NbIr (space group P4/mmm); RPBE; heat of formation: -0.53 eV atom⁻¹
huntite-type gadolinium iron borate; revPBE+D3 (remark: D3 may have made this false); heat of formation: -2.02 eV atom⁻¹
YCu (space group Pm-3m); SCAN; heat of formation: -0.29 eV atom⁻¹ [experiment: formation enthalpy = -39 kJ/mol, or -0.2 eV/atom]
rubidium iron molybdate (space group P-3m1); r2SCANh; heat of formation: -2.10 eV atom⁻¹
rock-salt manganese(II) oxide (space group Fm-3m); r2SCAN+D4; heat of formation: -1.95 eV atom⁻¹ [experiment: formation enthalpy = -1.996 eV/atom (powder, tabulated thermochemical value)]
SnVRh2 (space group I4/mmm); DFT-PBE; heat of formation: -0.40 eV atom⁻¹
RbAuCl4 (space group C2/c); DFT-HSE06; heat of formation: -1.00 eV atom⁻¹ [experiment: formation enthalpy = -614 kJ/mol (isoperibol solution calorimetry)]
α-molybdenum trioxide (space group Pnma); BEEF-vdW, with its ensemble's spread; heat of formation: -1.91 eV atom⁻¹ [experiment: formation enthalpy = -180.3 kcal/mol, or -1.955 eV/atom (orthorhombic MoO3 type, 298 K)]
Cr2(SO4)3 (space group R-3); DFT-PBE; heat of formation: -1.48 eV atom⁻¹ [experiment: formation enthalpy = -695.7 kcal/mol (298 K)]
Sc5Si3 (space group P63/mcm); SCAN; heat of formation: -0.80 eV atom⁻¹ [experiment: formation enthalpy = -719.1 kJ/mol (solute-solvent drop calorimetry at 1473 K)]
HgCr2S4 (space group Fd-3m); vdW-DF3-opt2; heat of formation: -0.61 eV atom⁻¹
antifluorite Rb2S (space group Fm-3m); DFT-PBE; heat of formation: -1.02 eV atom⁻¹ [experiment: formation enthalpy = -362 kJ/mol (298 K, thermochemical tables)]
CuAl2-type NiZr2; rVV10; heat of formation: -0.33 eV atom⁻¹ [experiment: formation enthalpy = -93.61 kJ/mol (298 K, direct synthesis calorimetry)]
double perovskite tricalcium tungstate; PET-MAD (a learned potential that was trained on r2SCAN), at its own relaxed structure and not DFT's; heat of formation: -3.06 eV atom⁻¹ [experiment: formation enthalpy = -2930 kJ/mol (298 K, thermochemical tables)]
B1 lithium chloride; MS2; heat of formation: -1.95 eV atom⁻¹ [experiment: formation enthalpy = -408.8 kJ/mol (cubic, 298 K)]
Heusler GaNbNi2; revTPSS; heat of formation: -0.39 eV atom⁻¹